First-principles data

ordered Sn₀.₀₆₂₅Ge₀.₀₆₂₅Si₀.₈₇₅ [P-42m] by GFN1-xTB (tight binding) => theoretical energy separation between the highest filled and lowest empty states 0.057 eV
Pt₃CoSi₄ [P2₁/m] by SevenNet-0 (machine-learned potential) => arithmetic mean of the Voigt and Reuss shear moduli 34.96 GPa, Young's modulus E in the Hill approximation 98.08 GPa, maximum zone-centre vibrational frequency of the computational cell 361.4 1/cm, Voigt-Reuss-Hill Poisson ratio ν_VRH 0.403, speed of sound (longitudinal, polycrystalline) 4.461 km s⁻¹, transverse sound velocity vt of the polycrystalline aggregate 1.800 km s⁻¹
CdMgZn2S3Se [Cm] by DFT-PBEsol => enthalpy of formation -0.9 eV per atom
WSeS [C2/m], sheet, 1 layer by r2SCAN+rVV10 => theoretical band-gap energy 1.8 eV; vs experiment: WSeS (P3m1): optical gap 1.9 eV (film, 1 layer, 0 K, photoluminescence)
ordered Ga₀.₆Al₀.₄As₀.₂Sb₀.₈ [Cm], (010) face, 8.6 Å slab by DFT-PBEsol => E_surf 0.6 J m⁻²
ordered W₀.₅Mo₀.₅Se₂ [Pmmn], 2D form, 2L by r2SCAN+rVV10 => valence band maximum below the vacuum level 5.3 eV
tantalum pentoxide [Cmmm], (010) face, 6.5 Å slab by DFT-PBEsol => valence band maximum below the vacuum level 5.7 eV
ordered Hf₀.₅Ti₀.₅O₂ [P2₁] by MACE-MPA-0+D3(BJ) (machine-learned potential) => enthalpy of formation -3.5 eV per atom; vs experiment: HfTiO4 (orthorhombic alpha-PbO2 type, disordered, Pbcn): formation enthalpy -2034 kJ/mol, or -3.513 eV/atom (powder, 298 K, oxide-melt solution calorimetry with tabulated oxide enthalpies)
SnGeO4 [I41/a], (001) surface, 5.4 Å film by DFT-r2SCAN => theoretical lowest direct band-gap energy E_dir 2.067 eV
NaAuSe [P6₃/mmc], (11-20) face, 8.8 Å slab by DFT-HSE06 => theoretical lowest direct band-gap energy E_dir 3.104 eV
NbReSi [P31m], Sb_Si defect (6-fold site), 1 of 9 replaced by DFT-PBE => mean density of states in a window of roughly ±0.4 eV centred on EF 0.515 states/eV per atom
SnPtTe₄ [P2/m], V_Te⁰ defect (next to 2 Pt and 1 Sn), calculated in a cell of 24 atoms by optB88-vdW => mean density of states in a window of roughly ±0.4 eV centred on EF 0.493 states/eV per atom
ScHfCu₂ [P4/mmm], (110) face, 4.5 Å slab by DFT-PBE (remark: doubtful: it includes the strain energy of another functional's geometry) => E_surf 1.5 J m⁻²
Mg2SSe [P3m1], (11-20) surface, 6.2 Å film by DFT-PBE => valence band maximum below the vacuum level 6.0 eV
chalcopyrite silver gallium sulfide, (110) face, 6.1 Å slab by PBE0@PBE => valence band maximum below the vacuum level 7.2 eV
ordered LiCl₀.₇₅Br₀.₂₅ [Cmmm], S_Cl defect (site 2 of 2), 1 of 12 replaced by DFT-PBE => total magnetic moment per cell 1 Bohr magnetons, max. atomic spin moment ms 0.381 Bohr magnetons
Sc3AlN4 [C2/m] by DFT-r2SCAN => enthalpy of formation -1.9 eV per atom
rock-salt hafnium carbide [Fm-3m] by DFT-PBE (remark: doubtful: it includes the strain energy of another functional's geometry) => enthalpy of formation -1.0 eV per atom; vs experiment: formation enthalpy -230.1 kJ/mol (298 K)
Zr₂Ga [I4/mcm], V_Zr⁰ defect, calculated in a cell of 24 atoms by optB88-vdW => mean density of states in a window of roughly ±0.4 eV centred on EF 1.066 states/eV per atom
Sc2OSeTe [R3m], (11-20) surface, 5.5 Å film by DFT-r2SCAN => theoretical lowest direct band-gap energy E_dir 1.759 eV
1T-FeCl2 [P-3m1] by DFT-r2SCAN => mean density of states in a window of roughly ±0.2 eV centred on EF 0.669 states/eV per atom, average Fermi velocity 1.760 10⁵ m/s, DOS spin polarization near EF -100 %, max. atomic spin moment ms 3.523 Bohr magnetons; vs experiment: FeCl2 (hexagonal, R-3m): ordered moment 4.4 μB (for Fe, neutron diffraction)
ordered WGe₀.₅Si₁.₅ [Amm2] by DFT-PBE => a 4.608 Å, lattice constant b 4.609 Å, c 7.969 Å
PdAl [P2₁3], (001) face, 9.8 Å slab by RPBE => vacuum work function 4.2 eV
Pb₂TiNbO₆ [P4/mmm], Ti_Pb⁰ defect, calculated in a cell of 30 atoms by DFT-PBEsol (remark: doubtful) => max. atomic spin moment ms 0.570 Bohr magnetons